Calculated properties

PBEsol gives ordered Cs₀.₅Na₀.₅MgP (space group P4mm) a ΔEf of -0.61 eV atom⁻¹.
r2SCAN predicts that Ag1 Cu4 Dy1 (space group F4̄3m) (+2% biaxial strain in the (111) plane, other dimensions held) has a net spin moment of 0.83 μB per atom. In the lab, unstrained Ag1 Cu4 Dy1 (AuBe5 type, F-43m) shows a saturation moment per atom of 1.47 μB (polycrystal, 4.2 K, extrapolated to infinite field, Faraday magnetization).
evGW@r²SCAN predicts that Al2 Bi1 La1 O6 (space group P4/mmm) has a theoretical minimum direct band gap of 5.100 eV.
PBEsol gives Al5PSb4 (space group R3m) (+1% biaxial strain in the (0001) plane) an average volume per atom of 27.8 A^3/atom.
LDA gives Fe1 Ga1 Sn1 (space group Pmmm) (remark: not the ground state; doubtful) an average volume per atom of 16.2 A^3/atom.
vdW-DF3-opt2 predicts that L12 TiPt₃ (space group Pm3̄m) (-3% uniaxial strain along [110]) (remark: doubtful) has a near-Fermi-level density of states (DOS, window half-width ≈ 0.2 eV) of 0.480 states/eV per atom.
PBEsol gives Sc3GaAl3N7 (space group R3m) (+2% uniaxial strain along [1-100], other dimensions held) (remark: doubtful) a conduction-band effective mass of 0.44 m_e.
LDA predicts that Cd2HgS2Te (space group I-4m2) has a theoretical bandgap energy of 0.00 eV.
PBEsol predicts that Al1 Cd1 Mg6 (space group P4/mmm) (remark: without LO-TO splitting) has an ω_max(Γ) of 263 cm^-1.
r²SCAN+rVV10 predicts that As1 Ge1 Se1 (space group Pnna) has a length of lattice vector a of 5.085 Å, a lattice constant b of 10.19 Å, a lattice constant c of 11.92 Å, a ρ of 4.876 g/cm3 and an average distance from each atom to its closest neighbor of 2.395 Å. Measurements on As1 Ge1 Se1 (Pnna) find a = 5.062, b = 10.117, c = 11.687 Å (diffraction, on the paper's own axes) and a density of 5.03 g/cm³ (X-ray density, X-ray diffraction).
PET-OMat-S (machine-learned potential) predicts that Mo1 Pt5 (space group P4/mmm) has a Voigt–Reuss–Hill shear modulus of 81.87 GPa, an isotropic Young's modulus in the Voigt–Reuss–Hill (VRH) scheme of 220.8 GPa, an elastic tensor component C11 of 392.1 GPa, an elastic tensor component C12 of 137.9 GPa, an elastic tensor component C13 of 197.6 GPa and an elastic tensor component C33 of 331.8 GPa.
PBEsol gives Nb2WReSe8 (space group Pmm2) a near-Fermi-level density of states (DOS, window half-width ≈ 0.4 eV) of 0.493 states/eV per atom and a maximum spin magnetic moment on a single atom of 0.000 Bohr magnetons.
LDA predicts that FeNb2S6 (space group Cm) (-1.6% uniaxial strain along [010]) (remark: doubtful) has a conduction-band effective mass of 0.50 m_e.
HSE06@PBE predicts that Hf2 N2 O1 (space group C2/m) (+2% biaxial strain in the (001) plane) has a theoretical bandgap energy of 3.25 eV.
HSE06 gives LaAlGeN2O2 (space group P3m1) a theoretical minimum direct band gap of 2.356 eV.
vdW-DF3-opt1 gives 2H-NbSe2 (space group P63/mmc) (+1% uniaxial strain along [11-20]) a near-Fermi-level density of states (DOS, window half-width ≈ 0.2 eV) of 0.968 states/eV per atom, an energy relative to the unstrained structure of 0.779 meV atom⁻¹ and a uniaxial stress (tension positive) of 1.189 GPa.
PET-MAD-S 1.6+D3(BJ) (machine-learned potential) gives RnF3 (space group P21/c) an average volume per atom of 18.5 A^3/atom.
r2SCAN gives NbAsP (space group P2/c) a ΔEf of -0.68 eV atom⁻¹.
HSE06+D3(BJ) gives C₄H₈N₁₀O₈ (space group P1̄) (at 1 GPa) (remark: doubtful: the cell isn't fully relaxed) a conduction-band effective mass of 4.10 m_e.
PBEsol gives Al2 As2 Ga1 P1 (space group Imm2) (-2% biaxial strain in the (100) plane) a length of lattice vector a of 4.014 Å, a lattice constant b of 11.65 Å, a lattice constant c of 5.488 Å, a ρ of 3.942 g/cm3, an average distance from each atom to its closest neighbor of 2.372 Å and a min. As–1NN distance of 2.420 Å.
HSEsol predicts that Sr2Cu2Al (space group R-3m) (+2.4% biaxial strain in the (0001) plane) has a near-Fermi-level density of states (DOS, window half-width ≈ 0.2 eV) of 0.518 states/eV per atom.
PBEsol gives ZnIn2GeN4 (space group I-42m) a bulk modulus B of 154 GPa.
GLLB-SC predicts that C1 Hf2 N4 (space group P3̄m1) has a conduction-band effective mass of 0.90 m_e.
MACE-MPA-0 (machine-learned potential) predicts that Co2 Ir1 Nb1 (space group Amm2) has a ΔEf of -0.28 eV atom⁻¹.